{"compound": "orthorhombic Sr2BN2F (110) surface", "space_group": "No. 62", "method": "r²SCAN", "surface energy per unit area [J/m2]": 0.76}
{"compound": "ZrSn15S32", "space_group": "R-3m", "system": "(02-21) surface", "method": "r²SCAN", "ionization potential (IP) [eV]": 5.98}
{"compound": "triclinic CTe8S7O32", "space_group": "No. 1", "method": "HSE06", "formation energy from the elements [eV/atom]": -0.98}
{"compound": "tetragonal ZrCu4Si2", "space_group": "No. 136", "method": "r²SCAN", "ρ [g/cm3]": 7.10, "formation energy with respect to competing phases [meV atom⁻¹]": -24, "atomization energy per atom [eV/atom]": 4.76, "Fermi-level density of states [per eV per atom]": 0.33}
{"compound": "stannite-type CuZn2GaSe4", "method": "HSE06", "calculated smallest direct gap [eV]": 1.86, "bandgap calculated with spin–orbit coupling (SOC) [eV]": 1.78}
{"compound": "LaYO2(O2)", "space_group": "Cm", "system": "start: r²SCAN", "method": "G0W0 from r2SCAN", "minimum direct gap from r²SCAN-based G₀W₀ [eV]": 6.26, "Eg,dir − Eg (G0W0 on r2SCAN) [eV]": 0.19}
{"compound": "eta-Nb3Cr3C (111) surface", "method": "PET-MAD, on structures that it relaxed and DFT didn't", "remark": "on the Nb side of (111), next to Nb", "activation energy for H2* dissociation (ML potential energies and geometries) [eV]": 0.04, "transition-state energy for H2 dissociation (MLIP energies and geometries) [eV]": -0.27}
{"compound": "TiSn3O8", "space_group": "Immm", "method": "HSE06", "formation energy from the elements [eV/atom]": -2.03}
{"compound": "orthorhombic MnFeAl2 (110) surface", "space_group": "No. 47", "method": "r²SCAN", "vacuum work function [eV]": 4.42}
{"compound": "monoclinic SrZn(SeO3)2", "space_group": "No. 14", "method": "r²SCAN", "atomic volume [A^3/atom]": 15.7, "observed": "volume 15.53 Å³/atom (293 K, diffraction)"}
{"compound": "rhombohedral TiNb2C2", "space_group": "No. 166", "method": "r2SCAN+rVV10", "atomic volume [A^3/atom]": 12.5}
{"compound": "monoclinic Ni2CoSe4", "space_group": "No. 12", "method": "r²SCAN", "largest local moment [μB]": 1.05, "net magnetization [T]": 0.00, "absolute value of the spin polarization at EF [%]": 0.00}
{"compound": "monoclinic CsCrV2O7", "space_group": "No. 13", "method": "HSE06", "calculated Eg [eV]": 3.07}
{"compound": "Zr3NiGe2", "space_group": "Pnma", "method": "r²SCAN", "crystal elongation from the Wulff construction": 1, "equilibrium morphology flatness": 1.09, "largest {hkl} Wulff area fraction [%]": 26.4, "average surface energy of the equilibrium crystal shape [J/m2]": 1.80, "nanoparticle formation energy (size 5 nm) [eV/atom]": -0.546, "degree of sphericity of the equilibrium crystal habit": 0.95}
{"compound": "rhombohedral Ti3N (11-23) surface", "space_group": "No. 167", "method": "r²SCAN", "surface energy per unit area [J/m2]": 2.23}
{"compound": "AcTaO4", "space_group": "Cmc21", "method": "r²SCAN", "ρ [g/cm3]": 9.17, "formation energy with respect to competing phases [meV atom⁻¹]": -85, "atomization energy per atom [eV/atom]": 7.31}
{"compound": "monoclinic Cd2TeO5", "space_group": "No. 15", "method": "r²SCAN", "compression modulus [GPa]": 126}
{"compound": "trigonal ordered Mg0.8Hg0.2Se", "space_group": "No. 156", "method": "r2SCAN+rVV10", "shear elastic modulus [GPa]": 15, "Young's modulus of elasticity [GPa]": 42}
{"compound": "tetragonal Cr2MnFeAl2", "space_group": "No. 99", "method": "r²SCAN", "magnetization M [μB/atom]": 0.00}
{"compound": "Y2GaAs", "space_group": "Cmcm", "system": "(010) surface", "method": "r²SCAN", "remark": "on the Y side of (010), next to Ga and Y", "dissociation barrier of adsorbed H2 (r2SCAN) [eV]": 0.12, "r2SCAN activation energy for H2 dissociation from the gas phase [eV]": 0.003, "EFS(H2 dissociation, adjacent fragments, r²SCAN) [eV]": -0.31, "ETS(H2 dissociation, r²SCAN) [eV]": 0.00}
{"compound": "orthorhombic Y3AlC3", "space_group": "No. 51", "method": "r2SCAN+D4", "compression modulus [GPa]": 89}
{"compound": "tetragonal Nd4GeSe3", "space_group": "No. 139", "method": "r2SCAN+rVV10", "crystal elongation from the Wulff construction": 1.04, "equilibrium morphology flatness": 1, "average surface energy of the equilibrium crystal shape [J/m2]": 0.81, "nanoparticle formation energy (size 5 nm) [eV/atom]": -1.753, "degree of sphericity of the equilibrium crystal habit": 0.82}
{"compound": "orthorhombic Cu2SnTe3", "space_group": "No. 44", "method": "HSE06", "calculated Eg [eV]": 0.10}
{"compound": "AcHf2N3", "space_group": "P63/mmc", "method": "r²SCAN", "shear elastic modulus [GPa]": 134, "Young's modulus of elasticity [GPa]": 324}
{"compound": "cubic HfSi26C27 (110) surface", "space_group": "No. 216", "method": "r²SCAN", "ionization potential (IP) [eV]": 5.64}
{"compound": "ScMnPt2", "space_group": "P4/mmm", "method": "r²SCAN", "formation energy from the elements [eV/atom]": -1.05}
{"compound": "tetragonal CuAlSnS4", "space_group": "No. 91", "method": "r2SCAN+rVV10", "ρ [g/cm3]": 4.27, "formation energy with respect to competing phases [meV atom⁻¹]": -20, "atomization energy per atom [eV/atom]": 4.18, "observed": "CuAlSnS4 (α, cubic): density 4.171 g/cm³ (calculated from X-ray cell)"}
{"compound": "orthorhombic BaCaSn", "space_group": "No. 62", "method": "HSE06", "calculated smallest direct gap [eV]": 0.67}
{"compound": "orthorhombic Ni5Al6", "space_group": "No. 71", "method": "r²SCAN", "rms Fermi velocity [10⁵ m/s]": 5.42, "a-axis plasma frequency [eV]": 5.06, "ωp (E ∥ b) [eV]": 5.55, "ωp (E ∥ c) [eV]": 4.36}
{"compound": "tetragonal Zr3Rh", "space_group": "No. 121", "method": "r²SCAN", "crystal elongation from the Wulff construction": 1.02, "equilibrium morphology flatness": 1, "largest {hkl} Wulff area fraction [%]": 20, "average surface energy of the equilibrium crystal shape [J/m2]": 1.744, "nanoparticle formation energy (size 5 nm) [eV/atom]": -0.167, "degree of sphericity of the equilibrium crystal habit": 0.98}
{"compound": "orthorhombic AgC4N3", "space_group": "No. 46", "method": "HSE06", "calculated Eg [eV]": 4.67}
{"compound": "rhombohedral ScInF6", "space_group": "No. 148", "method": "r²SCAN", "atomic volume [A^3/atom]": 15.3}